| Formula | Space group | System | Functional | Remark | Result | experiment |
|---|---|---|---|---|---|---|
| Ra2LaBiO6 | C2/m | - | DFT-LDA | - | ΔE_f -2.71 eV atom⁻¹ | - |
| Rb2NaRhF6 | Fm-3m | - | HSE06 hybrid DFT | - | a-axis length 8.547 angstrom; crystallographic density D_x 4.370 g/cm³; mean NN distance 2.222 angstrom | a = 8.492 Å (diffraction), density = 4.42 g/cm³ (elpasolite, powder) |
| In4PAsSb2 | P3m1 | - | r2SCAN meta-GGA | without LO-TO splitting | highest-frequency Γ mode without LO–TO splitting 302 1/cm | - |
| lithium gold silicide Li2AuSi | F-43m | - | r2SCAN meta-GGA | - | average DOS within approximately ±0.2 eV of the Fermi level 0.245 states/eV per atom; mean Fermi velocity ⟨v_F⟩ 10.06 10⁵ m/s; free-carrier plasma energy averaged over all directions 7.051 eV; ρ_0λ averaged over transport directions 10.46 10⁻¹⁶ Ω m² | - |
| 6H-silicon carbide | - | - | GGA-PBEsol | - | frequency of the lowest Γ-point optical mode (negative values denote imaginary frequencies) 139.7 1/cm; average lattice thermal conductivity at room temperature 351.7 W/m-K; lattice thermal conductivity perpendicular to the c axis at room temperature 399.0 W/m-K; lattice contribution to the c-axis thermal conductivity at room temperature 257.0 W/m-K; isotopically pure lattice thermal conductivity κ_pure at room temperature, averaged over x, y and z 396.7 W/m-K | thermal conductivity = 4.9 W/(cm K) (6H, 298 K), thermal conductivity = 4.9 W/(cm K) (6H, single crystal, in the basal plane, 300 K, n-type, N impurity 1e17 per cm3, longitudinal heat flow), thermal conductivity = 273 W/(m K) (6H, single crystal, along c, 300 K, semi-insulating) |
| silver chloride | P42/mnm | - | GGA-PBEsol | doubtful | low-frequency dielectric constant 6.6 | AgCl (rock salt (B1), Fm-3m): static permittivity = 12.3 (at 1 MHz) |
| InSiTe3 | R-3 | - | r²SCAN+D3(BJ) | - | effective mass of electrons 0.34 mₑ | - |
| ZnPb3SeTe3 | Amm2 | - | GGA-PBEsol | - | calculated E_g 0.51 eV | - |
| Pt3Zn intermetallic | P-6m2 | - | r2SCAN meta-GGA | - | volume per atom 14.8 Å³ per atom | Pt3Zn (Pm-3m): volume = 14.75 Å³/atom (diffraction) |
| ordered Sn0.5Ge2.5C | R3m | (0001) biaxial strain, ε = -0.75% | GGA-PBEsol | - | volume per atom 18.4 Å³ per atom | - |
| Ti2WNi intermetallic | Fm-3m | ε_[001] = +0.5%, uniaxial | MACE-MPA-0 (machine-learned potential) | without LO-TO splitting | highest-frequency Γ mode without LO–TO splitting 195 1/cm | - |
| YCuOTe | P4/nmm | - | PET-OMAD-S (machine-learned potential) | - | bulk modulus 77 GPa | - |
| Ru2Co2Ni | P2/m | - | rev-vdW-DF2 | - | average DOS within approximately ±0.2 eV of the Fermi level 1.332 states/eV per atom; spin polarization around the Fermi energy -28.88 %; maximum spin magnetic moment on a single atom 1.708 μB | - |
| rubidium tantalum selenide RbTaSe2 | P-6m2 | - | GGA-PBEsol | - | effective mass of electrons 0.53 mₑ | - |
| ordered MgS0.4Te0.6 | I-4m2 | +5.4% [110]/[001] shear strain | BLYP | - | energy relative to the unstrained structure 6.081 meV atom⁻¹; τ_shear 1.186 GPa | - |
| BiLu2SbO6 | R3 | - | r2SCAN meta-GGA | - | highest Γ-point phonon frequency of the simulation cell 702.5 1/cm; formation energy referenced to the R3c phases of LuBiO3 and LuSbO3 13.21 meV atom⁻¹ | - |
| ZrAgPdAl intermetallic | F-43m | - | HSE06 hybrid DFT | - | calculated E_g 0.00 eV | - |
| lithium silver fluoride LiAg4F5 | I4/m | - | HSE06 hybrid DFT | - | calculated E_g 1.61 eV | - |
| iron indium boride Fe2InB2 | Cmmm | - | HSE06 hybrid DFT | - | volume per atom 10.7 Å³ per atom | - |
| strontium thorium chloride SrThCl6 | R-3 | - | revTPSS | doubtful: it includes the strain energy of another functional's geometry | ΔE_f -2.30 eV atom⁻¹ | - |
| ScGe2SbTe5 | Cm | - | HSE06 hybrid DFT | doubtful | calculated E_g 0.57 eV | - |
| tungsten palladium silicide WPdSi2 | P4/mmm | - | HSEsol | - | calculated E_g 0.00 eV | - |
| TiTa3Nb2C6 | P3m1 | - | MACE-MPA-0 (machine-learned potential) | - | frequency of the lowest Γ-point optical mode (negative values denote imaginary frequencies) 78.87 1/cm | - |
| strontium scandium niobium oxide Sr2ScNbO6 | C2/m | - | HSE06 hybrid DFT | - | a-axis length 9.843 angstrom; lattice constant b 5.695 angstrom; lattice constant c 5.721 angstrom; crystallographic density D_x 5.198 g/cm³; mean NN distance 2.100 angstrom; conventional unit cell angle β 125.4 degrees | - |